First-principles data

DFT-PBEsol predicts that TiHf2NbO8 in P2 (-1.5% uniaxial strain along [010]) has a largest spin moment on one atom of 0.417 μB, an energy relative to the unstrained cell of 1.085 meV/atom and a uniaxial stress, positive in tension of -1.598 GPa.
PBE+U gives Tl2NiAlF7 in Imma a largest spin moment on one atom of 1.850 μB.
DFT-PBEsol predicts that rhombohedral NiO in No. 166 (+2% [11-20] uniaxial strain, lateral dimensions fixed) has a largest spin moment on one atom of 1.277 μB, an energy relative to the unstrained cell of 3.199 meV/atom and a uniaxial stress, positive in tension of 6.187 GPa. As measured, unstrained NiO (rhombohedral, R-3m) has an ordered moment of 2 μB (for Ni, neutron diffraction).
DFT-PBEsol predicts that tetragonal LiMnPO₄ in No. 112 has a largest spin moment on one atom of 4.418 μB and an energy relative to the I-4 order of 2.393 meV/atom. Experiment gives LiMnPO4 (olivine, Pnma) an ordered moment of 4.29 μB (for Mn).
DFT-PBEsol predicts that monoclinic MnNi₃O₄ in No. 10 ((001) biaxial strain, ε = -1%) (remark: doubtful: differences from other cells or methods may come from unequal k-meshes, smearings or other settings) has a largest spin moment on one atom of 3.666 μB.
DFT-PBE predicts that Y2MnSe4 in P3m1 (at 1.5 GPa) has a largest spin moment on one atom of 4.128 μB.
DFT-PBE gives tetragonal Sr₃VMoO₇ in No. 107 (remark: doubtful) a largest spin moment on one atom of 0.935 μB.
DFT-PBEsol gives hexagonal Ti₃ReS₈ in No. 187 (under 0.5 GPa pressure) a largest spin moment on one atom of 0.177 μB.
PW91 predicts that tetragonal LiBiCr₄O₈ in No. 119 (uniaxially strained by +3.6% along [100]) has a largest spin moment on one atom of 2.741 μB.
DFT (r2SCAN) gives tetragonal LaAgCrO₄ in No. 129 a largest spin moment on one atom of 2.400 μB.
LDA+U gives rhombohedral PbMnI₄ in No. 166 ((0001) biaxial strain, ε = +1%) a largest spin moment on one atom of 4.555 μB.
DFT-PBE predicts that rhombohedral Ba₂Ca₃Co₉ in No. 160 has a largest spin moment on one atom of 1.570 μB.
DFT-PBE gives monoclinic BaFeSi in No. 14 a largest spin moment on one atom of 1.830 μB.
DFT-PBE predicts that cubic Cs₂MoNaF₆ in No. 225 has a largest spin moment on one atom of 1.706 μB.
PBE+U gives orthorhombic GdFe₄Ga₂ in No. 58 a largest spin moment on one atom of 7.060 μB.
DFT-PBE predicts that cubic MnN₂O₆ in No. 205 has a largest spin moment on one atom of 4.837 μB.